KAlP2O7 (P21/c): calculated and measured properties

### Density
| source | value | notes |
|---|---|---|
| r2SCAN+rVV10 | 2.96 g/cm³ | calculated |
| DFT (r2SCAN) | 2.91 g/cm³ | calculated |
| experiment | 2.927 g/cm³ | monoclinic, calculated from X-ray cell |

### Volume
| source | value | notes |
|---|---|---|
| r2SCAN+rVV10 | 12.24 Å³/atom | calculated |
| DFT (r2SCAN) | 12.44 Å³/atom | calculated |
| experiment | 12.34 Å³/atom | diffraction |